Computed values

formula, space group, system, method, remark, result, experiment
NiAu2In2, P-3m1, -, PBEsol+DMFT, -, highest long-lived on-site d-electron moment in the paramagnetic (PM) phase 0.487 μ_B; instantaneous d-shell moment (maximum over sites) 1.010 μ_B; quasiparticle mass renormalisation 2.176, -
SnCuPd2, P4/mmm, keeping the Pd2AgSn lattice, HSE06, without LO-TO splitting, highest optical phonon frequency at Γ 170 cm^-1, -
MnAuSe4, P2/m, spins up-up-down, HSE12s, -, magnetic moment per atom 0.20 μ_B/atom, -
MnCdSSe, Pmm2, -, TM, -, highest spin moment of any atom 4.355 μ_B, -
ScNi2, Fd-3m, -1% uniaxial strain along [001], GGA-PBEsol, -, V/N 13.1 A^3/atom, unstrained ScNi2 (Fd-3m): volume 13.84 Å³/atom (diffraction)
BaLuP2O8, P-3m1, -, r²SCAN+D4, -, V/N 15.5 A^3/atom, -
Pb4Mg3S7, R-3m, "+2.25% shear, axes [1-100] and [0001]", SOGGA, -, density of states N(E) averaged over approximately E_F ± 0.4 eV 0.041 states/eV per atom, -
TiGa4O8, C2/m, "+1.5% shear, axes [001] and [010]", GGA-PBEsol, -, E_onset (α = 10 μm⁻¹) 3.589 eV; reflectance at 589 nm 15.13 %; refractive index at 589 nm 2.273; 589 nm extinction coefficient 0.000; refractive index at 193 nm 2.139; 193 nm extinction coefficient 0.741, -